Calculated properties

compound  symmetry  case  lab value  functional  result
SnTiMn2O6  R3, #146  -  -  r²SCAN + SOC  magnetocrystalline anisotropy constant -0.056 MJ/m³; E_MAE -0.020 meV per magnetic atom
Sr2Zn2As3  C2/m  -  -  HSE06 + SOC  thermopower S (undoped, best-conducting direction, 300 K) -9 μV K⁻¹; S (undoped, second-best conducting axis, 300 K) -559 μV K⁻¹
Al4CdAs4Se  R3m, #160  -  -  r2SCAN meta-GGA  polaron-renormalised hole mass 0.75 m_0
Al2Cu2SeS3  C2, #5  -  -  r2SCAN meta-GGA  polaron-renormalised hole mass 1.2 m_0
RhRuMnSi  F-43m, #216  -  -  r²SCAN + SOC  orbital magnetic moment of manganese with spins along [1 −1 1] 0.023 μB; orbital magnetic moment of rhodium with spins along [1 −1 1] 0.008 μB; orbital magnetic moment of manganese with spins along [110] 0.024 μB; orbital magnetic moment of rhodium with spins along [110] 0.009 μB
PdNa2C2  P-3m1, #164  temperature: 300 K  -  r2SCAN meta-GGA  phonon frequency below which 90% of the heat is carried 382 1/cm
Ga4Ru5Cr  P4/mmm, #123  -  -  r²SCAN + SOC  orbital magnetic moment of chromium with spins along c 0.017 μB; orbital contribution to the Cr magnetic moment with spins oriented along the a axis 0.004 μB
cubic silver molybdate  -  r2SCAN-optimized structure  optical gap 3.38 eV (the highest of five samples, the lowest being 3.30 eV, at an unstated temperature, by diffuse reflectance, on a powder)  G0W0@r²SCAN, plus r²SCAN's shift by spin-orbit coupling  calculated band gap 3.84 eV